Simulation summary

zinc monoselenide in P3m1, No. 156 / DFT (r2SCAN) (remark: without LO-TO splitting) / highest-frequency Γ mode without LO–TO splitting 246 cm^-1; vs expt.: ZnSe (zinc blende, F-43m): highest zone-centre phonon = 205 cm⁻¹ (powder, 300 K, Raman scattering)
Ga₄BP₄Sb in R3m, No. 160, at 12 GPa / DFT (PBEsol) (remark: without LO-TO splitting) / highest-frequency Γ mode without LO–TO splitting 589 cm^-1
MgZr2Sn in P4/mmm / DFT (r2SCAN) (remark: without LO-TO splitting) / highest-frequency Γ mode without LO–TO splitting 267 cm^-1
CsRb2InI6 in R3, on the lattice of CsRb2YI6 / DFT (PBEsol) (remark: without LO-TO splitting) / highest-frequency Γ mode without LO–TO splitting 129 cm^-1
TiAgAl2 in P4mm / DFT (r2SCAN) (remark: without LO-TO splitting) / highest-frequency Γ mode without LO–TO splitting 324 cm^-1
Cd4SSe2Te in P-4m2, at 6 GPa / DFT (PBEsol) (remark: without LO-TO splitting) / highest-frequency Γ mode without LO–TO splitting 302 cm^-1
Ta₂Ru in P4/mmm, No. 123 / GAM (remark: without LO-TO splitting) / highest-frequency Γ mode without LO–TO splitting 201 cm^-1
MgCd₂ZnO₄ in R3m, No. 160, +1.8% shear strain between [0001] and [11-20] / MACE-MPA-0 (machine-learned potential) (remark: without LO-TO splitting) / highest-frequency Γ mode without LO–TO splitting 557 cm^-1